Calculations on a (100)-oriented RuNi3 surface (space group Pmmn) (6.2 Å thick layer) with DFT-PBE yield a vacuum work function of 4.85 eV.
Calculations on a (001)-oriented film of ruthenium (approximately 9 Å thick) with DFT-PBE yield a vacuum work function of 4.84 eV.
Calculations on an As dopant on a S site (AsS) in a sheet of MoSSe (doped with 14.3% arsenic) with PW91 (remark: doubtful) yield a vacuum work function of 5.29 eV.
Calculations on a (10-10) film of ZrN (about 8 Å thick, with Ta for the outermost Zr) with rev-vdW-DF2 yield a vacuum work function of 4.03 eV.
Calculations on a (11-20)-oriented FeCoSi4 surface (space group R-3m) (7.6 Å thick layer) with DFT-PBE (remark: doubtful) yield a vacuum work function of 4.81 eV.
With DFT-PBE, we obtain for a (110)-oriented PtInGa surface (space group F-43m) (11.1 Å thick layer) a vacuum work function of 4.35 eV.
Calculations on a (11-20)-oriented Ge3Si2C surface (space group P3m1) (5.6 Å thick layer) with DFT-PBEsol yield a vacuum work function of 4.61 eV.
With DFT-HSE06, we obtain for a sheet of GeSb2S2Te2 (space group R3m) (2 layers) (remark: doubtful) a vacuum work function of 6.67 eV.
With DFT-PBE, we obtain for the (001) surface of TiCr2Si6 (space group C222) (6.3 Å film) (remark: doubtful) a vacuum work function of 4.36 eV.
Calculations on a (100)-oriented GaAl3 surface (space group P2_1/m) (13.3 Å thick layer) with DFT-PBE yield a vacuum work function of 4.15 eV.
Calculations on the (100) surface of B2Te5 (space group I4/m) (4.0 Å film) with DFT-PBEsol yield a vacuum work function of 5.26 eV.
With DFT-r2SCAN, we obtain for a (0001)-oriented hexagonal close-packed titanium surface (16.2 Å thick layer) a vacuum work function of 4.55 eV. In experiments on it, the work function is 4.45 eV (hcp, (0001) face).
With PBE+D2, we obtain for a (311)-oriented palladium surface (10.5 Å thick layer) a vacuum work function of 4.92 eV. In the lab, Pd (Fm-3m) shows a work function of 4.96 eV (298 K, photoelectric).
Calculations on a (001)-oriented distrontium cuprate surface (space group Immm) (19.1 Å thick layer) with DFT-PBE yield a vacuum work function of 2.25 eV.
Calculations on a (11-20)-oriented GeSiCSn surface (space group R3m) (5.6 Å thick layer) with optB86b-vdW yield a vacuum work function of 4.92 eV.
Calculations on a (110)-oriented RhPd surface (space group P4/mmm) (11.5 Å thick layer) with DFT-PBEsol yield a vacuum work function of 5.20 eV.
Calculations on a (100)-oriented ThCoSi3 surface (space group I4mm) (10.3 Å thick layer) with DFT-r2SCAN yield a vacuum work function of 4.00 eV.
With DFT-r2SCAN, we obtain for a (001)-oriented rocksalt yttrium arsenide surface (17.5 Å thick layer) a vacuum work function of 4.09 eV.
Calculations on a (100)-oriented ZrSi2-type hafnium disilicide surface (9.1 Å thick layer) with DFT-r2SCAN yield a vacuum work function of 4.64 eV. In the lab, HfSi2 (Cmcm) shows a work function of 4.51 eV (298 K).
Calculations on a (11-20)-oriented VReB4 surface (space group P-6m2) (5.7 Å thick layer) with DFT-PBEsol yield a vacuum work function of 4.49 eV.
With DFT-PBE, we obtain for the (11-20) surface of IrPtAl3 (space group P3m1) (6.3 Å film) a vacuum work function of 4.74 eV.
Calculations on a sheet of alpha-TiNI (space group Pmmn) (2 layers) with DFT (LDA) yield a vacuum work function of 5.51 eV.
Calculations on a freestanding sheet of tantalum diselenide (space group P6_3/mmc) (thickness of 2 layers) with DFT-r2SCAN yield a vacuum work function of 5.53 eV. In experiments on TaSe2 (P63/mmc), the work function is 5.5 eV (film, 4 layers, in-situ ultraviolet photoemission).
Calculations on a (010)-oriented HfTiSi2 surface (space group Pmc2_1) (5.1 Å thick layer) with DFT-PBEsol yield a vacuum work function of 4.19 eV.